DFT results

- CsNbO2F2 (Pc): DFT-PBEsol highest piezoelectric coupling k² for thickness-shear vibration 81.7 %, largest transverse piezoelectric stress coefficient e31,f of a film clamped in plane 6.28 C m⁻², maximum energy harvesting figure of merit e31,f²/ε 68.6 GPa
- Cu4B9Se9 (P-1): DFT-r2SCAN G-modulus 17 GPa, Young's modulus (Y) 42 GPa
- wolframite InO4Ta (P2/c): DFT-r2SCAN G-modulus 76 GPa, Young's modulus (Y) 202 GPa
- LiFe2CrRh2O8 (P43212), temperature: 300, grain: 50: Boltzmann equation in r2SCAN+U (remark: without scattering by spins) Tr(κph)/3 at room temperature from the phonon Boltzmann equation at the r2SCAN+U level 22.49 W/m·K, lattice thermal conductivity along the least conductive direction at room temperature (BTE, r2SCAN+U) 22.00 W/m·K, κL,max/κL,min at room temperature from the r²SCAN+U phonon BTE 1.07, average κ_lat (r2SCAN+U, 300 K, grain size 50 nm) 5.1 W/m·K
- BeP2 (Pna21): DFT-r2SCAN bulk modulus K 87 GPa
- orthorhombic CuLiSi (Pnma): DFT-PBEsol bulk modulus K 75 GPa
- cubic Ag3P6Pb2Si3 (I-43m): r2SCAN with the gap of HSE06, with independent particles imaginary part of the film's refractive index at 365 nm 2.69, film refractive index at 365 nm 3.93
- tetragonal Al7Ti (P4/nmm): DFT-r2SCAN magnetic moment per atom 0.00 μ_B/atom
- pyrochlore Nd2O7Zr2, temperature: 300: DFT-r2SCAN lattice thermal conductivity along the c axis at room temperature (BTE, r2SCAN) 1.76 W/m·K [measured: thermal conductivity 1.6 W/(m K)]
- trigonal BeMgMo3O8 (P3m1), temperature: 300: Boltzmann equation in r2SCAN isotropic average of the lattice thermal conductivity at room temperature at the r2SCAN level 18.1 W/m·K, smallest principal value of the lattice thermal conductivity tensor at room temperature from the Boltzmann transport equation with r²SCAN 14.23 W/m·K, κL anisotropy (max/min) at room temperature from the r²SCAN phonon BTE 1.41, mean phonon Γ/ω at room temperature (r2SCAN BTE) 0.76 %, r2SCAN BTE coherent share of κ_lat at room temperature 1.16 %
- cubic GaMg3N (Pm-3m): DFT-r2SCAN width of the photon-energy interval showing hyperbolic behaviour 0.00 eV, C* 31, color coordinate L* 82, redness (a*) 8, colour coordinate b* 30, minimum plasma frequency over polarization directions 5.00 eV
- monoclinic C3Si4Sr4 (P21), temperature: 300: DFT-r2SCAN lattice contribution to the thermal conductivity at room temperature, maximized over direction (Boltzmann equation, r2SCAN functional) 1.00 W/m·K, mean κ_lat at room temperature with no phonon–isotope scattering (r2SCAN phonon BTE) 0.71 W/m·K, 4ph scattering rate Γ_4ph normalised by the total rate for heat-carrying modes at room temperature (BTE with r2SCAN force constants) 18.8 %, Λ at κ_cum/κL = 0.5 (r2SCAN phonon BTE, 300 K) 9.8 nm, κL along a at room temperature (BTE, r2SCAN) 0.99 W/m·K, component of the lattice thermal conductivity tensor along b at room temperature (DFT-r2SCAN, BTE) 0.57 W/m·K
- cubic Ag3CuMg4Sb4 (P-43m): Boltzmann equation in the hybrid HSE06 (remark: without scattering by electrons; metallic, and in good metals electrons carry most of the heat; the lattice part leaves out scattering by electrons, so may be too high) lattice thermal conductivity anisotropy ratio κ_max/κ_min at room temperature (BTE, HSE06) 1.00, smallest eigenvalue of κ_lat (HSE06, phonon BTE, T = 300 K) 2.45 W/m·K, orientationally averaged κph at room temperature from the BTE with HSE06 force constants 2.45 W/m·K
- V2W (Fd-3m): DFT-r2SCAN magnetic moment per atom 0.00 μ_B/atom
- orthorhombic CsCuSe4TiZn (Ama2): HSEsol computed energy gap 2.62 eV
- ZnTe (F-43m), temperature: 300: Boltzmann equation in r2SCAN isotropic average of the lattice thermal conductivity at room temperature at the r2SCAN level 19.1 W/m·K, smallest principal value of the lattice thermal conductivity tensor at room temperature from the Boltzmann transport equation with r²SCAN 19.07 W/m·K, κL anisotropy (max/min) at room temperature from the r²SCAN phonon BTE 1.00, mean phonon Γ/ω at room temperature (r2SCAN BTE) 1.01 %, r2SCAN BTE coherent share of κ_lat at room temperature 0.66 % [measured: thermal conductivity 18 W/(m K) (300 K)]
- orthorhombic HgSe4Zn3 (Pmn21): DFT-HSE06 computed minimum direct band gap 1.70 eV, computed band gap with SOC 1.58 eV
- rhombohedral Ca2Pd3Zn (R-3m), spin-orbit: if heavy: DFT-r2SCAN lowest principal value of ρe-ph at room temperature from r2SCAN with any correction for spin-orbit interaction 7.46 μΩ-cm, maximum-to-minimum directional resistivity ratio from r2SCAN with any spin-orbit coupling correction 1.67, ρph(77 K) from Ziman's formula (r2SCAN, with any SOC correction) 1.85 μΩ-cm, temperature coefficient of the phonon-limited resistivity at room temperature (r2SCAN, with any spin-orbit correction) 0.352 % per K, τ_Drude(300 K) 25.2 fs, r2SCAN plasma frequency 4.36 eV
- MgTiAs2O8 (Cmm2): DFT-r2SCAN formation energy from the elements -2.06 eV per atom
- K2MgAu2 (Immm): r2SCAN+rVV10 ratio of the second-largest to the largest principal plasma energy 0.86, fraction of incident solar radiation absorbed by a flat surface 35 %, light transmittance τv of a layer of thickness 10 nm under daylight illumination 64 %, localised surface plasmon Q factor (−ε1/ε2) for 633 nm light 1.88, reflectance (633 nm) 60 %, polarised reflectance contrast ΔR at 633 nm 70 points
- hexagonal B3Li2Mg(21-30) surface (P63/mmc): r2SCAN+rVV10 surface formation energy 1.01 J m⁻²
- Bi2OSe2 (P4/nmm): optB86b-vdW magnetic moment per atom 0.00 μ_B/atom
- rhombohedral SrTe4Y3 (R-3m): r2SCAN+rVV10 ρ 5.85 g/cm^3, energy above the lowest-energy combination of other phases 35 meV per atom, cohesive energy (E_coh) 4.76 eV per atom, DOS at the Fermi level 0.49 per eV per atom
- cubic GeMg4Pd4Sb3 (P-43m): r2SCAN+rVV10 magnetic moment per atom 0.00 μ_B/atom